Simulation summary

1. chromium zirconium niobium nitride (CrZr₂NbN₄) (I4̄m2, No. 119), non-spin-polarized: OFR2 near-Fermi-level density of states (DOS, window half-width ≈ 0.4 eV) 0.667 states/eV per atom
2. AgPSe (Pnma, No. 62), (001) plane strained biaxially by -0.8%: MVS near-Fermi-level density of states (DOS, window half-width ≈ 0.4 eV) 0.094 states/eV per atom
3. tantalum manganese selenide (TaMnSe₅) (P2₁/m, No. 11), alternating spin-up and spin-down (010) planes: BEEF-vdW near-Fermi-level density of states (DOS, window half-width ≈ 0.4 eV) 0.317 states/eV per atom, largest single-site spin moment (m_max) 3.428 μ_B, energy relative to the FM-initialized state -19.42 meV per Mn atom
4. copper nickel oxide (CuNiO₂) (Pmmm, No. 47), under uniaxial strain of -0.5% in the [010] direction: DFT (r2SCAN) near-Fermi-level density of states (DOS, window half-width ≈ 0.4 eV) 0.496 states/eV per atom, E(ε) − E(0) 0.177 meV per atom, uniaxial stress (tension positive) -1.016 GPa
5. W3ReMn8 (P3m1): WC near-Fermi-level density of states (DOS, window half-width ≈ 0.4 eV) 1.154 states/eV per atom
6. CuAl2-type In2Cu (I4/mcm): DFT-PBEsol near-Fermi-level density of states (DOS, window half-width ≈ 0.4 eV) 0.364 states/eV per atom
7. L10 PdFe: LDA+SOC (remark: not the ground state) near-Fermi-level density of states (DOS, window half-width ≈ 0.4 eV) 1.375 states/eV per atom, largest single-site spin moment (m_max) 2.698 μ_B, largest absolute orbital contribution to an atom's magnetic moment 0.113 μ_B [observed: ordered moment 3.01 μB (for Fe, extrapolated from room temperature to 0 K, by neutron diffraction)]
8. Ti₄SnSe₆Te₄ (P3m1, No. 156), in the unit cell of Hf₄SnSe₆Te₄: rev-vdW-DF2 near-Fermi-level density of states (DOS, window half-width ≈ 0.4 eV) 0.605 states/eV per atom
9. pyrochlore bismuth iridate, (111) plane strained biaxially by +1.5%: DFT-PBEsol near-Fermi-level density of states (DOS, window half-width ≈ 0.4 eV) 0.348 states/eV per atom, E(ε) − E(0) 5.499 meV per atom, average in-plane stress (tensile positive) 4.956 GPa
10. MoSi3C4 (Fmm2), Amm2 order: DFT (r2SCAN) near-Fermi-level density of states (DOS, window half-width ≈ 0.4 eV) 0.505 states/eV per atom, ΔE relative to the Pmm2 configuration 91.03 meV per atom
11. triclinic cupric tungstate (P1̄, No. 2), biaxially strained by +2.4% in the (001) plane, cell otherwise fixed: MS-PBEl near-Fermi-level density of states (DOS, window half-width ≈ 0.4 eV) 0.360 states/eV per atom
12. Ni-Pd-Cu-In compound Ni₂Pd₄Cu₃In₃ (P3m1, No. 156): revTPSS near-Fermi-level density of states (DOS, window half-width ≈ 0.4 eV) 0.558 states/eV per atom
13. lanthanum nickel antimonide (La₂NiSb) (Pnma, No. 62): DFT (r2SCAN) near-Fermi-level density of states (DOS, window half-width ≈ 0.4 eV) 0.735 states/eV per atom
14. technetium palladium oxide (TcPdO₄) (P2₁/c, No. 14): TASK near-Fermi-level density of states (DOS, window half-width ≈ 0.4 eV) 0.478 states/eV per atom
15. La₂Fe₂SiGe₃ (P1̄, No. 2): hybrid DFT (HSE06) near-Fermi-level density of states (DOS, window half-width ≈ 0.4 eV) 0.363 states/eV per atom
16. AlB₂As₃ (P6₃mc, No. 186), in the unit cell of AlB₂P₃: r2SCAN+D4 near-Fermi-level density of states (DOS, window half-width ≈ 0.4 eV) 0.103 states/eV per atom